DFT results

| compound | space group | system | method | volume [A^3/atom] | experiment |
|---|---|---|---|---|---|
| Fe3P2O10 | C2/m | under uniaxial strain of -1% in the [100] direction | MACE-MPA-0 (machine-learned potential) | 11.8 | - |
| fluorite-type PtSn2 | Fm-3m | -0.8% biaxial strain in the (001) plane | DFT (PBE) | 23.7 | unstrained PtSn2 (Fm-3m): volume 22.19 Å³/atom (diffraction) |
| half-Heusler NiTiSi | - | - | DFT-LDA | 13.6 | NiTiSi (Pnma): volume 13.19 Å³/atom (diffraction) |
| MoWN2 | P-3m1 | +1.6% equibiaxial strain in (10-10) | MACE-MPA-0 (machine-learned potential) | 10.2 | - |
| BiSbSeTe2 | P1 | - | r2SCAN+D3(BJ) | 32.1 | - |
| NbPb2ScO6 | Pmm2 | under uniaxial strain of -0.8% in the [010] direction | MACE-MPA-0 (machine-learned potential) | 14.5 | - |
| WTaC2 | P3m1 | - | PET-MAD-S 1.6 (machine-learned potential) | 13.4 | - |
| KRbH2 | P4/mmm | - | PBE+SOC | 25.7 | - |
| SnCoBaS4 | I-4 | - | DFT (PBE) | 28.0 | - |
| R8 Si | - | - | RPBE | 18.6 | Si (Fd-3m): volume 20.02 Å³/atom (298 K, diffraction) |
| Cr4NiMgO8 | F-43m | +1.2% equibiaxial strain in (111) | PET-OMat-S (machine-learned potential) | 11.0 | - |
| Nb2O5 | Pmmn | +2.4% equibiaxial strain in (001) | DFT (PBE) | 14.8 | unstrained Nb2O5 (C2/c): volume 11.91 Å³/atom (diffraction) |
| NiPdGe | P4/nmm | - | DFT (PBE) | 13.9 | - |
| Zn7MgO8 | Pm | - | DFT (PBE) | 12.5 | - |
| Au2In3Ag3 | Pmm2 | P = 4 GPa | MACE-MPA-0 (machine-learned potential) | 19.1 | - |
| Sn2Sr3O7 | Cmcm | - | DFT (PBEsol) | 14.2 | volume 14.12 Å³/atom (diffraction) |